Computed values

formula, space group, case, method, computed band gap [eV], lab value
Al2SnS, I-42d, -, DSH, 1.47, -
Li2O, Fm-3m, +1% uniaxial strain along [001], DD-RSH-CAM, 8.82, unstrained Li2O (Fm-3m): band gap = 8.0 eV (single crystal)
KAuSe2, P4/mbm, -, optB88-vdW, 0.58, -
AgAlSiS4, I-4, -, HSE06 hybrid DFT, 3.65, -
KGaSSe, C2/m, -, GW (G0W0@r2SCAN), 2.73, -
delafossite PdCoO2, -, -, AM05, 0.00, "band gap = 0 eV (a metal, no gap)"
YNbS4, P2/c, -, sX-LDA, 1.15, -
CrMnAl, I4mm, -, WC, 0.00, -